Simulation summary

crystal  space group  system  lab value  method  remark  result
Sb4S3Se2Te  P3m1  -0.75% uniaxial strain along [1-100]  -  GW (G0W0 from HSE06)  -  calculated bandgap energy 0.76 eV
CoFeY2Ge4  C2  -  -  PBEsol  -  volume per atom 17.3 Å³ per atom
RuNbLiSi  F-43m  -  -  LDA+SOC  -  calculated bandgap energy 0.22 eV
Co3NiPt2  C2/m  -  -  TASK  -  electronic density of states near the Fermi level (within about 0.2 eV) 1.003 states/eV per atom; spin polarization near E_F -73.56 %; largest atomic spin magnetic moment 2.091 μ_B
TiCu2Al  Fm-3m  on the lattice of TiIr2Al  -  r2SCAN+SOC  -  electronic density of states near the Fermi level (within about 0.2 eV) 0.420 states/eV per atom
GaInSe2Te  Cm  -  -  r2SCAN+D3(BJ)  -  unit-cell parameter a 6.935 Å; unit-cell edge length b 4.006 Å; cell length c 10.14 Å; ρ_calc 5.695 g/cm³; average nearest-neighbour interatomic distance 2.590 Å; angle β between the conventional lattice vectors a and c 103.3 deg
ordered Na0.5Li0.5PbCl3  R3  lattice fixed to that of NaLiSn2Cl6  -  PBEsol  -  C13 15.48 GPa; C33 25.19 GPa; C44 10.47 GPa; ν_VRH 0.334; polycrystalline longitudinal sound velocity 2.761 km/s; polycrystalline transverse sound velocity 1.380 km/s
zinc thiogallate (ZnGa2S4)  Fd-3m  -  -  evGW0@r2SCAN  -  calculated bandgap energy 2.58 eV
Ge3SeTe2  I4/mmm  -  -  SevenNet-0 (machine-learned potential)  -  bulk modulus B_0 56 GPa
Pd2S  P6_3/mmc  -  -  r2SCAN  -  volume per atom 15.9 Å³ per atom
InWCl6  F-43m  -  -  vdW-DF3-opt1  -  volume per atom 27.2 Å³ per atom
antimony trisulfide (Sb2S3)  R-3c  at 1 GPa  -  PBEsol  doubtful: it relaxed to a cell whose proportions differ from the given one's by over 8%  m_h* (harmonic average over directions) 0.230 m₀; median energy of optical transitions 2.646 eV
scheelite-type yttrium orthovanadate  -  under biaxial strain of +2.4% in the (100) plane  unstrained YVO4 (I41/amd): band gap 3.8 eV  RS-DDH  -  calculated direct band gap 4.800 eV
PtTaS2Se2  P2/m  at 8 GPa  -  r2SCAN+D3(BJ)  -  electronic density of states near the Fermi level (within about 0.2 eV) 0.551 states/eV per atom
V3B2  P4/mbm  +1.6% biaxial strain in the (001) plane  unstrained V3B2 (P4/mbm): volume 10.02 Å³/atom (diffraction)  r2SCAN  -  volume per atom 10.0 Å³ per atom
CdSbTe2Cl  C2/m  -  -  SOGGA  -  m_h* (harmonic average over directions) 0.603 m₀
SnAl2ZnO6  R3  -  -  PBEsol  -  energy at which optical absorption first reaches 10 per micrometre 3.987 eV; reflectance R at λ = 589 nm 12.42 %; index of refraction at 589 nm 2.089; extinction coefficient at 589 nm 0.000; index of refraction at 193 nm 2.274; extinction coefficient at 193 nm 0.398
Tl3K3H4F2  C2  lattice fixed to that of Cs3K3H4F2  -  r2SCAN+D3(BJ)-ATM+SOC  -  m_h* (harmonic average over directions) 0.707 m₀
Sn2S3Te  P3m1  -3% uniaxial strain along [1-100]  -  SCAN  -  electronic density of states near the Fermi level (within about 0.2 eV) 0.269 states/eV per atom
γ-gallium selenide  R3m  at 4.5 GPa  GaSe (R3m) at ambient pressure: band gap 2.0 eV  HSE06+D3  -  calculated direct band gap 1.899 eV
zinc antimonate (ZnSb2O6)  C2/m  lattice fixed to that of ZnV2O6  unstrained ZnSb2O6 (P42/mnm): band gap 3.31 eV (single crystal, 295 K, UV-vis absorption edge)  LDA  -  calculated bandgap energy 0.57 eV
B27 titanium monosilicide  -  -  -  rev-vdW-DF2  -  electronic density of states near the Fermi level (within about 0.2 eV) 0.309 states/eV per atom
C28H14Br2N4  P-1  -  -  r2SCAN+D3(BJ)  -  ρ_calc 1.817 g/cm³; average nearest-neighbour interatomic distance 1.207 Å; unit-cell parameter a 7.293 Å; unit-cell edge length b 8.028 Å; cell length c 9.686 Å; Br-site bond distance averaged over the first neighbor shell 1.879 Å
ordered InSb0.5As0.5  P-4m2  +1% uniaxial deformation along [110], cell otherwise fixed  -  SevenNet-l3i5+D3(BJ) (machine-learned potential)  -  E_strained − E_unstrained 0.598 meV/atom; tension-positive uniaxial stress 0.601 GPa